DFT results

Task: estimate the r2SCAN+U result for AgTiF6 in P21/c.
Answer: atomic volume 13 Å3/atom
In the lab, AgTiF6 (P-1) shows a volume of 14.10 Å³/atom (diffraction).

Task: estimate the HSE06 result for lithium tetrathioantimonate in P-43m.
Answer: atomic volume 29 Å3/atom